DFT results

[PBE0-D3(BJ)/SMD//B3LYP-D4] the aqueous cleavage of the Zr-O bond of Zr(OH)3-OSi(OH)3 (a cluster model of a silicate of Zr) by H2O2 (keeping its O-O bond), 3 further explicit waters, etchant at 1 mol/L, a path on which the metal first binds the new group (remark: this method missed its lab check; includes the metal's uptake of water; the metal may hold too few waters; forms with a further bridge, which can be much lower, were left out): complexation free energy at 25 °C (reactant complex minus separated reactants) = -16.8 kJ/mol, ΔG of TS1 for Zr-O bond formation at 25 °C with respect to the separate reactants = -2.3 kJ/mol, Gibbs energy change at 25 °C from the separated reactants to the first intermediate (bond uncleaved, metal bearing a new group other than water) = -21.1 kJ/mol, G(TS2, 3 H transfers) − G(separated reactants) at 25 °C = -0.2 kJ/mol, Gibbs free energy of the second intermediate (bond intact, new non-water ligand on the metal) relative to the separated reactants at 25 °C = -32.1 kJ/mol, ΔG‡(TS3) relative to separated reactants (Zr–O formation + 2 H transfers, 25 °C) = -10.0 kJ/mol
[r2SCAN+rVV10] MgO(100)-supported W_3 cluster (bare support), lowest-energy 2D structure, lying flat (remark: a lower structure may have been missed; the flat form isn't level): min. d(W–W), intracluster = 2.30 Å, shortest bond length to surface O = 2.12 Å, cluster charge by Bader (QTAIM) partitioning = -0.21 e, net spin magnetisation of the cluster by Hirshfeld partitioning = 1.6 μB, cluster adhesion energy referenced to the unrelaxed gas-phase cluster in its supported shape (positive means bound) = 3.32 eV
[rev-vdW-DF2] Mo(110) surface with adsorbed Mo(cyclo[CCHCHCHCH])(CO)2(NO) (remark: a ligand is bound by another atom than usual; some starts fell apart, so it may be short-lived): longest Mo-O bond length in the adsorbate = 2.21 Å, longest C-O bond length in the adsorbate = 1.33 Å, d_N–O of the adsorbed species = 1.43 Å
[RPBE//rev-vdW-DF2] reaction Cu(acac)2* → Cu(CH3C(O)CHC(CH2)O)(acac)* + H* on Al-terminated θ-CuAl2(001) precovered with 1.1 acac per nm², 1.83 nm² cell, acac: acetylacetonate (remark: the clean surface's value is doubtful): transition-state destabilization relative to the clean surface, both energies referenced to the gas (positive = less stable) = 0.53 eV
[r2SCAN meta-GGA] amorphous In-Ga-Zn oxide (In:Ga:Zn = 1:3:6), O atom (bonded to 1 Ga and 2 Zn; 1.81 Å from the defect) at an O vacancy holding two H (charge +2; as one H on metal and a hydroxyl; the missing O was bonded to 1 In, 1 Ga and 2 Zn; nearest metals Ga at 1.9 Å, Zn at 2.0 Å, Zn at 2.2 Å, In at 3.1 Å and Ga at 3.5 Å) (remark: not checked against measurements; a learned potential made the glass; without the cell's charged background, about 0.2 eV higher per unit of positive charge; with the core hole its sign may differ): initial-state O 1s core-level shift (CLS) from the mean O binding energy in the defect-free film = -0.37 eV, initial-state O 1s core-level binding energy shift relative to the same atom in the defect-free structure = 0.35 eV
[DD-r2SCAN] zinc-blende SiGe (F-43m), Se on Si's site, an ordered alloy, in its lowest form at each charge (remark: not checked against measurements): elastic dipole P at charge +1, Fermi level at the valence band maximum, with Pij = P δij (positive for expansion of the host) = 5.2 eV
[r2SCAN+rVV10] hydroxylated α-Al2O3(0001), with 15.3 bridging OH per nm², Al atom (bonded to C and 2 Cl, and to O of the surface) of intact adsorbed AlMeCl2, coverage 0.73 per nm²: r(Al-C) = 1.95 Å, minimum Al–Cl bond length = 2.17 Å, largest bonded Al–Cl distance = 2.19 Å, adsorbate–substrate bond distance d(Al–O) = 1.85 Å, Δz above the uppermost heavy atom of the adsorbate-free surface = 2.1 Å
[HSE06 on r2SCAN geometries] low-density a-InGaZnO4 model with ρ = 5.24 g·cm⁻³, Zn atom (bonded to 5 O; to 4 O without the defect; 3.94 Å from the defect) at interstitial H (charge -1; as a hydroxyl; nearest metals In at 2.6 Å, In at 2.6 Å, Ga at 2.7 Å, Ga at 2.8 Å and In at 2.8 Å) (remark: such values missed their lab check; a learned potential made the glass; metals trap two of the electrons, and in HSE06 such forms are almost never as stable as charge +1): C_Q (e²qQ/h) of ⁶⁷Zn = 31.8 MHz
[r2SCAN + SOC + Boltzmann transport with a constant mean free path] polarite (PdBi), r2SCAN-relaxed structure, b < a < c (remark: not checked against measurements): orbital magnetoresistance with the field perpendicular to the current (three-axis average, field × mean free path = 100 T nm) = 2.4 %, orbital magnetoresistance with the field perpendicular to the current (three-axis average, field × mean free path = 1000 T nm) = 51 %, three-axis-averaged longitudinal orbital magnetoresistance at Bλ = 100 T·nm = 0.89 %, three-axis-averaged longitudinal orbital magnetoresistance at Bλ = 1000 T·nm = 15 %
[r2SCAN meta-GGA] La2Ni2In (P4/mbm, tetragonal): lattice parameter a = 7.618 Å, c-axis length = 3.888 Å; vs experiment: a = 7.645, c = 3.891 Å (tetragonal Mo2FeB2 type, single crystal, powder XRD)
[scalar-relativistic MP2] Ir + Bi system (two neutral atoms in free space), ΔE = E_pair − ΣE_atom, lowest electronic state identified (remark: not checked against measurements): interaction energy at a separation of 0.45 Å = 8287.5 eV, interaction energy at a separation of 0.9 Å = 618.3 eV, interaction energy at a separation of 1 Å = 388.6 eV, interaction energy at a separation of 1.1 Å = 249.1 eV
[LAK on r2SCAN geometries] amorphous GaZnO_x (Ga/Zn = 1/1), O atom (bonded to 1 Ga and 3 Zn at 1.83 to 2.07 Å), quenched structure 1, no defects (remark: such values missed their lab check; a learned potential made the glass): ¹⁷O C_Q = 2.69 MHz
[r2SCAN+rVV10] GaN:B (4.17 cat%), layered hexagonal structure with the layers fixed flat, εxx = εyy = 0% referred to the wurtzite phase's (0001) plane, one SQS realization, Ga46B2N48: effective number of nearest neighbors of Ga = 3.1, average bond distance of Ga to its bonded neighbors = 1.849 Å, effective number of nearest neighbors of B = 3.0, average bond distance of B to its bonded neighbors = 1.482 Å, effective number of nearest neighbors of N = 2.9, average bond distance of N to its bonded neighbors = 1.806 Å
[r2SCAN meta-GGA] fcc Cu Σ13 (431)[-111] symmetric tilt GB with Co at the boundary, taking the place of copper atoms, 3.07 solute atoms per square nanometre: minimum Co–Cu separation = 2.44 Å, Bader partial charge on the Co solute = 0.25 e, expansion normal to the boundary relative to the clean boundary = 0.01 Å, Co solute magnetic moment = 1.93 μB
[r2SCAN-D4//ωB97X-D3(BJ)] gas-phase reaction Ru(tmm)(CO)2 + Si(OH)(CH3)(OSiH3)2 → RuH(OSi(CH3)(OSiH3)2)(tmm)(CO)2, second reactant: a molecular model of a silanol beside a methyl; surface modeled: a low-k organosilicate; tmm: trimethylenemethane (remark: not checked against measurements; the saddle lies below the product): ΔH‡(298 K) relative to separated reactants on the singlet surface = 49.4 kJ/mol
[r2SCAN+rVV10 on r2SCAN geometries] Ba_i in a-SiCN:H ([H] = 39 at.%), charge state 0, averaged over cells (remark: not checked against measurements; the glass is a bond-switching model): activation barrier for moving 10 Å from the ground-state site = 2.43 eV
[HSE06 hybrid DFT] diamond-cubic Ge (Fd-3m, cubic), O in an interstitial position, using elemental reference phases for the atomic chemical potentials (remark: an unsure finite-size correction; a lower state may be missing; not checked against measurements): formation energy (EF = Eg/2) = -1.08 eV, most stable charge state with the Fermi level at midgap = 0.00 e, energy of formation for net charge 0 with the electron chemical potential at the VBM = -1.08 eV
[one-shot HSE06 on r2SCAN+rVV10 orbitals and geometries] vacuum-separated Hf0.5Zr0.5O2 (011) slab containing 8 cation planes and constructed from the non-centrosymmetric orthorhombic structure (space group Pca2_1), polar direction c, Hf/Zr/Hf/Zr plane sequence, 1×2 slab cell, O²⁻ addition (positive face) and removal (negative face), 1 of each per 75 Å² cell (remark: not checked against measurements; rough, as the bare film leaves this phase): energy change relative to the bare film per pair of surface charges added (negative = favorable) = 2.706 eV
[HSE06 hybrid DFT] an O vacancy holding one H in amorphous In-Ga-Zn oxide (In:Ga:Zn = 1:4:1), mean over 6 sites with 3 Ga around the site, Fermi level at the conduction band minimum, against ½O2 and ½H2 (remark: a learned potential made the glass; not checked against measurements): E_form, charge state +1 = 3.66 eV
[r2SCAN+rVV10] otherwise H-covered Si(001)-2×1, with its top layer of Ge, band of the wag of H bonded to B and Ge (mixed with the rock of BH2 bonded to two Ge; twist of BH2 bonded to two Ge; one mode per cell) at the reacting site after the step B2H6(g) → BH3* + BH3(g) (at the two atoms of one dimer (bare Ge and bare Ge)), 2.4 nm² surface cell (remark: the product may have lower forms): portion of the band attributable to the stated motion = 55 %
[HSE06 on r2SCAN+rVV10 geometries] Ca-doped polar orthorhombic HfO2 (Pca2₁) with Ca on 3.12% of cation sites and charge-compensating vacancies on 1.56% of O sites, (001) film with εxx = εyy = 0% in the film plane, one Hf31CaO63 SQS supercell, all polar units switched together via the tetragonal phase (remark: not checked against measurements): activation barrier for ferroelectric switching = 64.3 meV per formula unit
[r2SCAN+rVV10] t-Hf0.5Zr0.5O2:Ba (P42/nmc) with 3.12% Ba on the cation sublattice and 1.56% charge-compensating V_O on the O sublattice, in-plane lattice fixed to the polar phase's (001) plane at +2% biaxial strain, most stable orientation of this phase, one Zr16Hf15BaO63 special quasirandom structure (remark: the tetragonal cell is distorted, and is tetragonal only on average): density = 7.802 g/cm3, effective polar optical phonon frequency = 230 1/cm
[PBE0-D3(BJ)//ωB97X-D3(BJ)] F⁻ production by DEA to gas-phase SF6 with SF5 as the neutral fragment (remark: not checked against measurements): thermochemical threshold at 0 K = 0.94 eV
[B2GP-PLYP-D3(BJ)//ωB97X-D3(BJ)] gas-phase ion-pair formation e⁻ + ZnMe(SiCl3) → ZnMe⁺ + SiCl3⁻ + e⁻ (remark: not checked against measurements): thermochemical threshold at 0 K = 7.46 eV
[PBEsol + Boltzmann transport with a constant relaxation time] BaMg2Sn2 (P4/nmm, tetragonal), crystal structure from r2SCAN (remark: the same calculation in r2SCAN missed its lab check on Hall coefficients for a constant mean free path; a component's sign depends on the scattering that is assumed; may not be converged; so anisotropic that a polycrystal's value can lie far from the mean): ordinary low-field Hall coefficient RH for B ∥ a at 295 K (negative for electrons) = 6.89 ×10⁻¹⁰ m³/C, ordinary Hall coefficient R0 in the low-field limit (T = 295 K, H ∥ c, negative for electrons) = 0.682 ×10⁻¹⁰ m³/C, 295 K ordinary Hall coeff. (low field, avg. over directions, − for electrons, + for holes) = 4.82 ×10⁻¹⁰ m³/C
[rev-vdW-DF2 on r2SCAN+rVV10 geometries] isolated N atom on a suspended pristine bilayer of hexagonal SiO2 (remark: r2SCAN+rVV10 missed the one such barrier measured; the atom probably desorbs more easily than it passes; partly strain, at r2SCAN+rVV10's lattice constant): permeation barrier across the sheet relative to the landing site = 0.30 eV
[harmonic transition-state theory on rev-vdW-DF2] *BH2F → *BHF + *H over Ru(0001) (remark: this method missed its lab check on barriers; a bond is so stretched that an adsorbate may be little more than its pieces; a reactant or product has no intact minimum): log10 kf(200 °C) in s⁻¹ = 12.4, log10 kf(300 °C) in s⁻¹ = 12.5, log10 kf(400 °C) in s⁻¹ = 12.6
[ωB97M(2)//PBE0-D3(BJ)] gas-phase reaction Mo2I8 → 2 MoI4 (remark: not checked against measurements; a ground state's spin is unsure): Δ_dissH(298 K) = 62.7 kJ/mol
[rev-vdW-DF2] reaction W(Cp)* + O* → W(cyclo[CCHCHCHCH])* + OH* on W(110): breaking C-H bond distance at the TS = 1.62 Å, H···O distance in the TS geometry (bond making) = 1.16 Å, imaginary frequency of the transition state (magnitude, rigid slab) = 1054 1/cm, transition-state net Bader charge of the adsorbate = -1.11 e, ZPVE correction to the forward barrier height = -0.19 eV
[DFT (PBEsol)] substitutional Mn on the Al site at the Σ5(310)[001] symmetric tilt grain boundary of CsCl-type RuAl, solute coverage of 1.18 nm⁻²: Mn solute magnetic moment = 3.14 μB
[RPBE//rev-vdW-DF2] P2* cracking to 2 atomic P* on an IrAl(110) slab with an Al/Ir mixed termination (remark: an adsorbate's atoms are at most weakly bonded to each other; no saddle, and the path may rise further): peak energy of the proposed reaction pathway with respect to the adsorbed reactant = 0.05 eV
[transition-state theory on HSE06-D3(BJ)//r2SCAN+rVV10] amorphous HfO2 film surface with an areal OH density of 6.7/nm², reaction O-H* + Hf(OtBu)4 → O-Hf(OtBu)3* + tBuOH (Hf(OtBu)4 = tetrakis(tert-butoxo)hafnium) at a full inhibitor layer of bis(dimethylamino)dimethylsilane (bound by SiMe2(NMe2)2 + H* → SiC4H12N* + C2H7N; 1.7 per nm²), 1.19 nm² surface unit cell, gas-phase pressure of 10 Pa (remark: not checked against measurements; a higher saddle may lie on the way; a surface atom is drawn up, over an unknown barrier; an unconfirmed saddle; crowded by its periodic images; one patch of a glass that a learned potential made; with estimated vibrations): log10 of the site-normalised net rate (s⁻¹) at 150 °C, parallel reactions not considered = -10.8, log10 of the site-normalised net rate (s⁻¹) at 250 °C, parallel reactions not considered = -9.6, log10 of the site-normalised net rate (s⁻¹) at 350 °C, parallel reactions not considered = -9.2